Simulation summary

ScTiRh (P4/nmm), Fe substituting for Rh, 1 in 8
functional: DFT (r2SCAN)
cell length a: 3.063 Å
c: 11.25 Å
avg. dopant–NN distance (13 neighbors): 2.832 Å
per-atom volume change ΔV/V_0: -0.642 %

LaAg4Zn8 (C2/m), neutral Zn vacancy (site 4 of 4), 26-atom cell
functional: DFT-PBEsol
average outward displacement of the defect's nearest neighbors: -0.033 Å
maximum atomic displacement in the host lattice: 1.131 Å

wurtzite BP (P6₃mc), (10-10)-oriented surface, slab thickness = 8.3 Å
functional: DFT-PBEsol
valence band maximum below the vacuum level: 5.11 eV

tetragonal Ti₂NbGe₂ (P4/mbm), neutral missing germanium atom (v_{Ge}), 40-atom host supercell, chemical potentials taken from the elemental phases
functional: vdW-DF-cx
remark: doubtful: it includes the strain energy of another functional's geometry
formation enthalpy: 3.32 eV

tetragonal CdHgS₂ (I-42d), (110)-oriented surface, slab thickness = 8.3 Å
functional: PET-OMat-S (machine-learned potential)
E_surf: 0.24 J/m²

rhombohedral Ru₃Co₅Si₈ (R3), neutral missing cobalt atom (v_{Co}) (next to 7 Si), 32-atom host supercell, chemical potentials taken from the elemental phases
functional: DFT-PBEsol
formation enthalpy: 1.44 eV

BaV2F12 (P1), sheet, 2 layers
functional: HISS
valence band maximum below the vacuum level: 12.53 eV

orthorhombic BaMgF₄ (Cmc2₁)
functional: hybrid DFT (HSE06)
calculated largest spacing between adjacent energy levels near the Fermi level: 9.159 eV
calculated gap between the highest occupied and lowest unoccupied levels: 9.159 eV
measured: optical gap 9.5 eV (absorption onset from transmission and excitation spectra)